formula, symmetry, system, method, remark, result, measured
lautite (CuAsS), -, "(001) surface plane, 10.7 Å thick film", DFT-LDA, -, electron work function 4.95 eV, -
silver(I) carbonate (Ag2CO3), "P21/m, monoclinic", "(001) surface plane, 9.8 Å thick film", r2SCAN meta-GGA, -, electron affinity 4.98 eV, -
In3PAs2, "Imm2, orthorhombic", "(100) surface plane, 4.3 Å thick film", HSE06 hybrid DFT, -, theoretical minimum direct energy gap 2.331 eV, "bulk In3PAs2 (alloy, F-43m): band gap = 0.7 eV (0 K, transmission edge and photoluminescence)"
thorium digermanide (ThGe2), "I41/amd, tetragonal", "(110) surface plane, 7.1 Å thick film", r2SCAN+SOC, -, DOS near EF (about ±0.2 eV) 0.444 states/eV per atom, -
Sn2GeSi3N8, "Pm, monoclinic", -, GGA-PBE, -, average distance between Sn and its 4 nearest neighbours 2.012 angstrom, -
HfNiSi, F-43m, "(110) surface, 4.0 Å film", GGA-PBEsol, -, theoretical minimum direct energy gap 0.264 eV, -
Mg2GeSiO6, "R3, rhombohedral", -, r2SCAN meta-GGA, -, theoretical width of the largest electronic gap close to EF 5.377 eV; theoretical E_gap (HOMO-LUMO) 5.377 eV, -
TaNb2Al9, "Immm, orthorhombic", "(001) surface plane, 17.2 Å thick film", GGA-PBEsol, -, electron work function 4.38 eV, -
rutile VO2, P42/mnm, "(100) surface, 4.6 Å film", GGA-PBE, -, surface energy γ 0.59 J m⁻², -
TiCuAl4, "I-4m2, tetragonal", "neutral vacant titanium site, supercell size: 24 atoms, reference: pure elements", PET-OMat-S (machine-learned potential), -, defect formation enthalpy ΔHf 1.59 eV, -
HfTiSi4, "Amm2, orthorhombic", "(010) surface plane, 5.4 Å thick film", BLYP, doubtful: it includes the strain energy of another functional's geometry, surface energy γ 1.48 J m⁻², -
Ni2GeSi, Pmc21, -, r2SCAN meta-GGA, doubtful: it includes the strain energy of another functional's geometry, formation energy per atom -0.35 eV per atom, -